* monoclinic Cd<sub>3</sub>Zn<sub>3</sub>SeTe<sub>5</sub> (P2/m): DFT-PBEsol mean atomic volume 24.3 Å³/atom
* 3R-molybdenum(IV) selenide, ε_[0001] = +1%, uniaxial: HSE12 calculated band gap 1.72 eV; vs observed: MoSe2 (R3m): optical gap 1.54 eV (nanostructure, 1 layer, photoluminescence)
* trigonal Sr<sub>2</sub>SH<sub>2</sub> (P-3m1), +2.25% shear, axes [1-100] and [0001]: WC lowest photon energy hν with α ≥ 10 μm⁻¹ 3.124 eV, reflectance (589 nm) 15.38 %, refractive index n (λ = 589 nm) 2.291, imaginary refractive index (589 nm) 0.000, refractive index n (λ = 193 nm) 2.013, imaginary refractive index (193 nm) 1.505
* In3AsS3 (Cm), -2.25% biaxial strain in the (010) plane: hybrid DFT (HSE06) mean atomic volume 27.4 Å³/atom
* orthorhombic YCd<sub>2</sub> (Cmcm): MACE-MPA-0 (machine-learned potential) (remark: without LO-TO splitting) highest-frequency Γ mode without LO–TO splitting 144 cm^-1
* rhombohedral In<sub>4</sub>Al<sub>3</sub>N<sub>2</sub>Sb<sub>5</sub> (R3m): DFT (r2SCAN) calculated density 5.223 g/cm^3, average distance from each atom to its closest neighbor 2.476 Å, a 4.213 Å, c-axis lattice parameter 73.02 Å, average of the 4 shortest interatomic distances from the Sb site 2.704 Å
* orthorhombic C<sub>14</sub>H<sub>8</sub>Se<sub>2</sub> (Pbca), at a pressure of 4 GPa: HSE06+D3 a 6.227 Å, lattice parameter b 8.421 Å, c-axis lattice parameter 17.51 Å, calculated density 2.417 g/cm^3, average distance from each atom to its closest neighbor 1.224 Å, min. Se–1NN distance 1.864 Å; vs observed: C14H8Se2 (Pbca): a = 6.542, b = 9.1, c = 19.268 Å (293 K, diffraction, on the paper's own axes)
* TiCr2Ag9 (P4/mmm): DFT-PBEsol mean atomic volume 16.6 Å³/atom
* V5Zn2Al (I4/mmm): PET-MAD-S 1.6 (machine-learned potential) (remark: doubtful: the cell is unstable against strain in DFT) stiffness matrix element C11 150.5 GPa, stiffness matrix element C12 188.8 GPa, stiffness matrix element C13 108.4 GPa, stiffness matrix element C33 267.8 GPa, stiffness matrix element C44 95.50 GPa
* triclinic C<sub>14</sub>H<sub>14</sub>N<sub>4</sub>O<sub>4</sub> (P-1), +1.5% equibiaxial strain in (100): PET-OMAD-S+D3(BJ) (machine-learned potential) mean atomic volume 9.0 Å³/atom; vs observed: unstrained C14H14N4O4 (P-1): volume 9.93 Å³/atom (298 K, diffraction)
* tetragonal Zr<sub>5</sub>Cu<sub>2</sub>Zn (I4/mmm): PET-OMat-S (machine-learned potential) E<sub>f</sub> -0.12 eV/atom
* tetragonal Mo<sub>2</sub>N (dimolybdenum nitride) (I4<sub>1</sub>/amd), +3.6% shear, axes [110] and [001]: vdW-DF electronic DOS in a window of about ±0.2 eV centered on the Fermi energy 0.700 states/eV per atom
* monoclinic InAl<sub>7</sub>As<sub>7</sub>P (Cm): GFN1-xTB (tight binding) mean atomic volume 22.1 Å³/atom
* orthorhombic Be<sub>2</sub>Ag<sub>4</sub>SiGeS<sub>8</sub> (Amm2): DFT (r2SCAN) E<sub>f</sub> -0.55 eV/atom
* cubic double perovskite strontium aluminum niobate, +2.25% biaxial strain in (111), no Poisson relaxation: BEEF-vdW (remark: doubtful: the result may have an error that comes from the set-up or the analysis) hole effective mass (harmonic mean over directions) 1.313 m_0
* monoclinic Sn<sub>4</sub>Se<sub>5</sub>S<sub>3</sub> (Pm): vdW-DF2 E<sub>f</sub> -0.30 eV/atom
* tetragonal CaAgTe<sub>2</sub> (P4/mmm): r²SCAN-L E<sub>f</sub> -0.85 eV/atom
* rhombohedral Ag<sub>3</sub>TeO<sub>3</sub>F<sub>3</sub> (R3): CAM-B3LYP (remark: doubtful: it relaxed to a cell whose proportions differ from the given one's by over 8%) mean atomic volume 15.0 Å³/atom
* tetragonal Zr<sub>3</sub>TaPt<sub>4</sub>Pd<sub>8</sub> (I4/mmm): DFT (r2SCAN) E<sub>f</sub> -0.81 eV/atom
* orthorhombic HfTiGe<sub>2</sub>O<sub>8</sub> (Imm2), +0.75% equibiaxial strain in (001): hybrid DFT (HSE06) mean atomic volume 10.5 Å³/atom
* monoclinic AlBiO<sub>3</sub> (C2/m), -1% equibiaxial strain in (001): DFT-PBEsol lowest photon energy hν with α ≥ 10 μm⁻¹ 3.162 eV, reflectance (589 nm) 20.38 %, refractive index n (λ = 589 nm) 2.646, imaginary refractive index (589 nm) 0.000, refractive index n (λ = 193 nm) 2.010, imaginary refractive index (193 nm) 1.438
* tetragonal Y<sub>4</sub>TiP<sub>5</sub> (I4/m): hybrid DFT (HSE06) (remark: doubtful: it includes the strain energy of another functional's geometry) E<sub>f</sub> -1.64 eV/atom
* monoclinic MoAu<sub>4</sub> (C2/m): DFT (r2SCAN) electronic DOS in a window of about ±0.4 eV centered on the Fermi energy 0.533 states/eV per atom, largest local magnetic moment (spin contribution) 2.167 μ_B
* rhombohedral HfZn<sub>3</sub>Ga<sub>3</sub> (R-3m): hybrid DFT (HSE06) electronic DOS in a window of about ±0.2 eV centered on the Fermi energy 0.219 states/eV per atom, VRH shear modulus G 49.71 GPa, Young's modulus (Voigt–Reuss–Hill average) 123.9 GPa, stiffness matrix element C11 177.0 GPa, stiffness matrix element C12 53.64 GPa, stiffness matrix element C13 31.43 GPa